compound & symmetry & system & measured & theory & remark & result \\
\hline
Hf2CN & P4/mmm & - & - & LAK & - & electronic density of states near the Fermi level (within about 0.4 eV) 0.207 states/eV per atom \\
LaYNi2C4 & Pmm2 & neutral Y vacancy, 32-atom cell, from the pure elements & - & r2SCAN & - & defect formation energy 3.3 eV \\
CdI2-type SnSe$_{2}$ & - & nanosheet, 5 layers & SnSe2 (P-3m1): electron affinity 5.18 eV (n-type) & PBE+D3 & - & EA 5.3 eV \\
ilmenite CdSnO3 & R-3 & (0001) surface, 9.9 Å film & - & PBE & doubtful: it includes the strain energy of another functional's geometry & specific surface energy 0.7 J m-2 \\
hexagonal In$_{2}$GaAlO$_{6}$ & #187 & neutral V$_{O}$ defect (next to 3 Ga), 30-atom cell, from the pure elements & - & PBE & doubtful: it includes the strain energy of another functional's geometry & defect formation energy 3.9 eV \\
monoclinic WMoSi$_{4}$ & #12 & (100) surface, 7.9 Å film & - & PBEsol & doubtful: it includes the strain energy of another functional's geometry & specific surface energy 2.6 J m-2 \\
rhombohedral GeSb$_{2}$Te$_{4}$ & #160 & nanosheet, 2 layers & - & r2SCAN+rVV10 & doubtful: the gap is so narrow that the bands may be crossed or inverted & calculated electronic band gap 0.1 eV \\
HfZrC2 & P-6m2 & (11-20) surface, 10.0 Å film & - & PBEsol & - & electronic density of states near the Fermi level (within about 0.2 eV) 0.393 states/eV per atom \\
orthorhombic SbSI & #62 & Te$_{I}$ defect, 1 in 8 & - & PBE+D3(BJ) & - & substitutional energy 1.8 eV \\
monoclinic Sr$_{3}$Mg$_{5}$AlSb$_{6}$ & #12 & far pair & - & MACE-MPA-0+D3(BJ) (machine-learned potential) & - & binding energy E$_{b}$ of the defect pair (negative for attraction) 0.088 eV \\
trigonal Cd$_{2}$SSe & #156 & (11-20) surface, 6.4 Å film & - & HSE06+D3(BJ) & - & IP 6.5 eV \\
trigonal AlGa$_{2}$B$_{3}$N$_{3}$P$_{3}$ & #157 & - & - & HSE06@PBE & - & calculated electronic band gap 1.5 eV \\
tetragonal CuAlSi$_{2}$N$_{4}$ & #82 & In$_{Al}$ defect, 1 in 4 & - & MACE-MPA-0 (machine-learned potential) & - & substitutional energy 3.1 eV \\
PtCu2 & C2/m & (100) surface, 15.8 Å film & - & PET-MAD-S 1.6 (machine-learned potential) & - & specific surface energy 2.0 J m-2 \\
GeSi2N4 & Imma & Se substituting for N (next to 1 Ge and 3 Si), 1 in 16 & - & PBEsol & - & lattice constant a 5.695 Å; b 5.717 Å; unit-cell parameter c 8.108 Å; ⟨d$_{NN}$⟩ (dopant site, 4-fold coordination) 2.299 Å; relative change in mean atomic volume 6.564 % \\
tetragonal Ti$_{2}$HfCN$_{2}$ & #139 & Pb$_{Ti}$ defect, 1 in 10 & - & PW91 & doubtful: it includes the strain energy of another functional's geometry & substitutional energy 7.9 eV \\
trigonal HfSiC$_{2}$ & #156 & (11-20) surface, 10.0 Å film & - & SevenNet-0 (machine-learned potential) & - & specific surface energy 1.9 J m-2 \\
CdZnTe$_{2}$ & - & (11-20) thin film, about 9 Å thick ({110} on the underlying cubic axes) & - & PBEsol & - & IP 5.3 eV \\
HfZrVTiO8 & Pm & - & - & PBE & - & net spin moment 0.1 μ_B/atom \\
trigonal Se & - & neutral H$_{i}$ defect, 27-atom cell & undoped Se (P3121): band gap 1.8 eV (298 K) & PBE0 & - & calculated largest gap near E$_{F}$ 0.217 eV; calculated energy gap between occupied and unoccupied states 0.000 eV \\
L10 NiPt & P4/mmm & (110) surface, 9.5 Å film & bulk Pt0.5Ni0.5 (alloy, disordered fcc, Fm-3m): band gap 0 eV (a metal, no gap) & r2SCAN & - & calculated electronic band gap 0.0 eV \\
tetragonal CaMnSi & #129 & (100) surface, 7.9 Å film & - & LDA & - & calculated electronic band gap 0.0 eV \\
MnP-type NiSi & #62 & - & - & PBEsol & - & electronic density of states near the Fermi level (within about 0.4 eV) 0.287 states/eV per atom \\
Si2CO6 & C2 & N substituting for O (site 1 of 3), 16.7% N & - & PBEsol & - & cell spin magnetic moment 1 μ_B; maximum local spin moment 0.387 μ_B \\
rhombohedral NbS$_{2}$ & #166 & - & - & LDA & - & electronic density of states near the Fermi level (within about 0.2 eV) 0.565 states/eV per atom; mean Fermi velocity ⟨v$_{F}$⟩ 4.579 10⁵ m/s \\
MnP-type PtGe & - & - & volume 16.14 Å³/atom (diffraction) & PET-OMat-S (machine-learned potential) & - & volume 17 Å3/atom \\
monoclinic CoFe & #11 & - & CoFe (Pm-3m): ordered moment 2.8 μB (for Fe, ordered alloy, approximate, neutron diffraction and magnetization) & PBE & - & electronic density of states near the Fermi level (within about 0.2 eV) 0.851 states/eV per atom; mean Fermi velocity ⟨v$_{F}$⟩ 3.342 10⁵ m/s; spin polarization near the Fermi level -65.24 %; maximum local spin moment 2.667 μ_B \\
tetragonal LaSi$_{2}$TaO$_{8}$ & #119 & (100) surface, 3.4 Å film & - & HSE06 & - & EA 4.5 eV \\
rhombohedral InAlN$_{2}$ & #160 & (11-20) surface, 5.0 Å film & - & LDA & doubtful: it includes the strain energy of another functional's geometry & specific surface energy 2.0 J m-2 \\
trigonal CdZn$_{3}$O$_{4}$ & #156 & (11-20) surface, 8.4 Å film & - & RPBE+D3 & - & IP 5.7 eV \\
Fe2Ni3 & C2/m & (100) surface, 10.6 Å film & - & LDA & - & work function 4.7 eV \\
monoclinic TiVSi$_{4}$ & #13 & neutral Vac$_{V}$ defect, 24-atom cell & - & PBEsol & - & electronic density of states near the Fermi level (within about 0.4 eV) 0.382 states/eV per atom \\